## tetragonal CsAuCl₃ perovskite (space group I4/mmm)
DFT-LDA results
unit cell dimension a: 7.147 angstrom
length of lattice vector c: 10.501 angstrom
experiment: a = 7.51, c = 10.89 Å (K7_6)

## europium oxysulfate (space group C2/c)
revPBE+D3 results
unit cell dimension a: 13.705 angstrom
lattice parameter b: 4.233 angstrom
length of lattice vector c: 8.221 angstrom
β angle: 107.88 degrees

## Li2PbGeS4 (space group I-42m), on the r2SCAN structure
G0W0 from HSE06 results
calculated minimum direct band gap: 3.73 eV

## Ruddlesden-Popper Ba₃Zr₂S₇ (space group P4₂/mnm), based on the r²SCAN-rVV10 crystal structure
HISS results
calculated energy gap: 1.95 eV
experiment: band gap = 1.28 eV (single crystal, 295 K, photoluminescence peak)

## alpha-dibismuth trimolybdenum dodecaoxide, based on the r²SCAN-rVV10 crystal structure
r2SCAN meta-GGA results
remark: of the electrons alone, at long wavelengths
refractive index n: 2.29
Δn: 0.149

## cubic ferrous disulfide
r²SCANh results
calculated minimum direct band gap: 2.18 eV

## Co₂MnGe (cobalt manganese germanide) (space group Fm-3m)
BLYP results
net magnetic moment μ: 1.25 μB per atom
experiment: saturation moment per atom = 1.27 μB (magnetisation measurement)

## manganocolumbite (manganese(II) niobate)
HSEsol results
calculated minimum direct band gap: 3.63 eV

## rhombohedral LaAlO3 (space group R-3c)
r²SCANh results
unit cell dimension a: 5.357 angstrom
length of lattice vector c: 13.079 angstrom
experiment: a = 3.79 Å (rhombohedrally distorted perovskite, pseudo-cubic cell)

## Na3MoO4Cl (space group P4/nmm)
revPBE results
unit cell dimension a: 7.739 angstrom
length of lattice vector c: 5.512 angstrom
experiment: a = 7.494, c = 5.341 Å (296 K, diffraction)

## rubidium iron molybdate (space group P-3m1)
rev-vdW-DF2 results
remark: without LO-TO splitting
maximum zone-center phonon frequency (no LO-TO splitting): 932 cm^-1

## rutile manganous fluoride
BEEF-vdW results
Mn spin moment: 4.24 μ_B
experiment: ordered moment = 5 μB (rutile, for Mn)

## InSb₂S₄Cl (space group C2/m)
vdW-DF-cx results
ΔHf: -0.55 eV/atom

## rutile tin(IV) oxide (space group P4₂/mnm)
MS2 results
vL: 6.74 km/s
transverse elastic wave velocity: 3.66 km/s
T_Debye: 512 K
experiment: longitudinal speed of sound = 6.91 km/s (rutile, polycrystal), transverse speed of sound = 3.818 km/s (rutile, 298 K, Hill average from single-crystal constants, ultrasonic pulse), Debye temperature = 570 K

## rock-salt CaO (space group Fm-3m)
DFT (PBE) results
unit cell dimension a: 4.831 angstrom
experiment: a = 4.8 Å (sodium chloride structure, 298 K)

## C15 LuIr₂
r2SCAN meta-GGA results
ΔHf: -0.86 eV/atom

## rock-salt RbCl (space group Fm-3m)
revPBE+D3 results
TO(Γ) frequency: 109 cm^-1
experiment: zone-centre TO phonon = 116 cm⁻¹ (infrared reflectivity oscillator fit)

## iseite (Mn₂Mo₃O₈)
r²SCAN0 results
Mn spin moment: 4.24 μ_B
Mo spin moment: 0.00 μ_B
experiment: ordered moment = 4.3 μB (for Mn, 4.2 K, neutron powder diffraction)

## intermetallic GdIr₂ (space group Fd-3m)
rev-vdW-DF2 results
Gd spin moment: 6.97 μ_B

## CdCl2-type cobaltous chloride
vdW-DF2 results
volume per atom: 22.6 Å³ per atom
experiment: volume = 21.09 Å³/atom (diffraction)

## rutile zinc(II) fluoride
DFT (PBE) results
unit cell dimension a: 4.804 angstrom
length of lattice vector c: 3.176 angstrom
experiment: a = 4.703, c = 3.134 Å (rutile)

## alpha-lithium iridate (space group C2/m)
rev-vdW-DF2 results
remark: the same as without the splitting, since it is a metal in rev-vdW-DF2
NAC-corrected ω_max at Γ: 593 cm^-1

## corundum-type Mg₄Ta₂O₉
PET-OMAD, harmonic, on a structure that the potential relaxed and DFT didn't results
remark: without LO-TO splitting
maximum zone-center phonon frequency (no LO-TO splitting): 803 cm^-1
experiment: highest zone-centre phonon = 823 cm⁻¹ (powder, 84 K, Raman scattering)

## ferroelectric strontium bismuth niobium oxide, structure from r2SCAN relaxation
DD-r²SCANH with spin-orbit coupling results
calculated minimum direct band gap: 4.19 eV
experiment: band gap = 3.43 eV (powder, UV-visible absorption edge)